First-principles data

With DFT (r2SCAN), we obtain for Mg4RhNiAuAg (R-3m) (2 + 2 superlattice) a ΔEf of -0.35 eV/atom.

Calculations on rhombohedral HgCN2 (mercury(II) cyanamide) (R-3m) with DFT (PBEsol) yield a ΔEf of 0.48 eV/atom. As measured, HgCN2 (phase not stated) has a formation enthalpy of 276 kJ/mol (298 K).

With BEEF-vdW, we obtain for tetragonal BeAl2Te4 (I-4) a ΔEf of -0.41 eV/atom.

With r²SCAN+rVV10, we obtain for monoclinic Pb3SnSeSTe2 (Cm) (1 + 1 superlattice) (remark: doubtful: it includes the strain energy of another functional's geometry) a ΔEf of -0.52 eV/atom.

Calculations on triclinic Ir2Sn2SeS (P-1) (4 + 4 superlattice) with r²SCAN+SOC yield a ΔEf of -0.47 eV/atom.

Calculations on tetragonal HfPd (P4/nmm) with PET-OMAD-S (machine-learned potential) yield a ΔEf of -0.64 eV/atom. Experiment gives HfPd (Cmcm) a formation enthalpy of -134.8 kJ/mol (high-temperature mixing calorimetry at 1400 K).

With MS2, we obtain for Zr2Ta2FeCo (P4212) (1 + 1 superlattice) (remark: doubtful: it includes the strain energy of another functional's geometry) a ΔEf of -0.10 eV/atom.

Calculations on cubic LiIr2Si (Fm-3m) with DFT (r2SCAN) yield a ΔEf of -0.74 eV/atom.

Calculations on NiAl2 (Fm-3m) with RPA@r²SCAN yield a ΔEf of -0.41 eV/atom.

Calculations on tetragonal TiIr2Cu (P4/mmm) with vdW-DF-cx (remark: doubtful: it includes the strain energy of another functional's geometry) yield a ΔEf of -0.53 eV/atom.

Calculations on orthorhombic La2Pd2Ga4SiGe (Pmn2_1) (2 + 2 superlattice) with DFT (r2SCAN) (remark: doubtful: the cells may differ in a second way, such as a distortion that only some of them made, so their differences needn't come from the stated change) yield a ΔEf of -0.78 eV/atom.

With SevenNet-l3i5 (machine-learned potential), we obtain for orthorhombic Mg4La6GaSn (Cmmm) (2 + 2 superlattice) a ΔEf of -0.34 eV/atom.

With rev-vdW-DF2, we obtain for monoclinic MnPtS4 (C2/m) a ΔEf of -0.55 eV/atom.

Calculations on orthorhombic TiNi5 (Cmmm) with r²SCAN+rVV10 yield a ΔEf of -0.26 eV/atom.

Calculations on tetragonal Al6BiSbTe4 (P4/mmm) (1 + 1 superlattice) with PET-OMAD-S (machine-learned potential) yield a ΔEf of -0.14 eV/atom.

With DFT (PBEsol), we obtain for tetragonal DyCuOSe (P4/nmm) a ΔEf of -1.95 eV/atom.